According to GGA-PBEsol, Ta2Se3 in No. 11 (+1.2% (100) biaxial strain) (remark: without LO-TO splitting) has a top optical phonon of 279 cm-1.

According to HSE06 hybrid DFT, Rb2LiAlF6 in No. 164 (-3% (11-20) biaxial strain) has a calculated band gap of 9.4 eV.

According to r2SCAN meta-GGA, MgPb3Ga4O10 in No. 1 (remark: doubtful) has a mean electron mass of 1.05 m_e.

According to r2SCAN meta-GGA, KMg4Sb3 in No. 166 has a hole mass (harmonic mean over directions) of 0.313 m_e.

According to EAM (force field), TaCu3 in No. 187 has an elastic constant C11 of 128.5 GPa, an elastic constant C12 of 142.0 GPa, an elastic constant C13 of 63.70 GPa, an elastic constant C33 of 219.7 GPa and an elastic constant C44 of 24.27 GPa.

At the TM level, SrCaHgF6 in No. 44 shows a volume of 15 Å³/atom.

At the PBEsol+D3 level, RbLiZnSe2 in No. 119 shows an energy of formation of -1.1 eV/atom.

At the DFT-LDA level, Y2S in P63mc shows a density of states within about 0.2 eV of the Fermi level of 0.768 states/eV per atom.

According to GGA-PBEsol, Li2ThPbSe4 in P2/m has a calculated band gap of 1.1 eV.

At the rVV10 level, NbMo3S4Se2Te2 in No. 156 shows a volume of 21 Å³/atom.

At the HSE06@PBE level, MgZnO2 in P-6m2 shows a calculated band gap of 3.0 eV. Measurements on Mg0.5Zn0.5O (alloy) find a band gap of 4.5 eV (film, metastable solid solution).

At the r2SCAN meta-GGA level, Rb2AuH5 in No. 107 (+1.2% (001) biaxial strain) shows a lowest optical phonon at the zone centre (negative if imaginary) of 62.49 cm⁻¹.

At the GGA-PBEsol level, NaC in No. 71 (remark: without LO-TO splitting) shows a top optical phonon of 1866 cm-1. Experimentally, NaC (I41/acd) has a highest zone-centre phonon of 1845 cm⁻¹ (powder, Raman).

According to r2SCAN meta-GGA, CdZnGeO4 in No. 26 has a lowest optical phonon at the zone centre (negative if imaginary) of -51.30 cm⁻¹.

According to r2SCAN meta-GGA, NaErSe2 in No. 166 has a volume of 25 Å³/atom.

At the optB86b-vdW level, TaTi2Ni6Al3 in No. 71 (remark: doubtful: it includes the strain energy of another functional's geometry) shows an energy of mixing from TiNi2Al and TaNi2Al in the Fm-3m structure of 0.802 meV/atom.

According to HSE06 hybrid DFT, CoS in F-43m has a calculated band gap of 0.0 eV.

According to GGA-PBEsol, ScHfRhZn in No. 99 has a lowest optical phonon at the zone centre (negative if imaginary) of 112.0 cm⁻¹, a resistivity from phonons at 300 K (in the basal plane) of 44.76 μΩ cm, a resistivity from phonons at 300 K (along c) of 59.05 μΩ cm, an electron-phonon coupling constant λ of 0.836 and an electrons' mean free path at 300 K of 2.861 nm.

At the DFT-LDA level, galena (PbS) (uniaxial strain ∥ [110]: +3%, transverse dimensions constant) (remark: without LO-TO splitting) shows a top optical phonon of 92 cm-1. When unstrained PbS (Fm-3m) is measured, the highest zone-centre phonon is 65 cm⁻¹ (at 300 K).

At the PBEsol+SOC level, Mn2FeSn in No. 123 shows a density of states within about 0.2 eV of the Fermi level of 0.813 states/eV per atom, a largest spin moment on one atom of 2.176 μB and a largest orbital moment on one atom, in size of 0.054 μB.

According to GGA-PBEsol, ZnCdS2 in I-42d has a static permittivity of 10.

At the PET-OMat-S (machine-learned potential) level, Ca2RhPt3 in No. 166 (remark: without LO-TO splitting) shows a top optical phonon of 230 cm-1.

At the rev-vdW-DF2 level, 1T-HfSe2 in No. 164 shows a lowest optical phonon at the zone centre (negative if imaginary) of 96.99 cm⁻¹.

At the GGA-PBEsol level, BeZnSeTe in No. 160 (+4.5% [1-100] uniaxial strain) shows a volume of 23 Å³/atom.

According to BLYP, Zr2GaC in R3m has an energy of formation of -0.8 eV/atom.

At the GGA-PBEsol level, Tl4H3F in No. 139 (cell parameters taken from K4H3F) shows a density of states within about 0.2 eV of the Fermi level of 0.170 states/eV per atom.

According to DFT-LDA, Zn2OS in I-42d has a volume of 15 Å³/atom.

According to OFR2, BaLu2As2 in I4/mmm has a density of states within about 0.2 eV of the Fermi level of 0.850 states/eV per atom.

At the LAK level, Ni3SnN in No. 221 (+3% (111) biaxial strain) shows a density of states within about 0.2 eV of the Fermi level of 0.613 states/eV per atom, an energy relative to the unstrained cell of 10.86 meV/atom and a mean in-plane stress, positive in tension of 4.775 GPa.

According to DFT-LDA, ordered Sn0.5Ge0.5 in No. 12 has a density of states within about 0.2 eV of the Fermi level of 0.423 states/eV per atom, a mean Fermi velocity of 10.00 10⁵ m/s, a Drude plasma energy (mean over directions) of 8.575 eV and a resistivity times mean free path, ρλ (mean over directions) of 8.548 10⁻¹⁶ Ω m².

At the DFT-LDA level, TiPdZn2 in F-43m shows a volume of 14 Å³/atom.

According to GGA-PBEsol, ordered Mg0.8Zn0.2S in No. 160 (cell parameters taken from Mg4ZnSe5) has a lowest optical phonon at the zone centre (negative if imaginary) of 48.40 cm⁻¹, a mean electronic relative permittivity of 4.551, a long-wavelength refractive index (mean over directions) of 2.133 and a birefringence (extraordinary less ordinary index) of -0.034.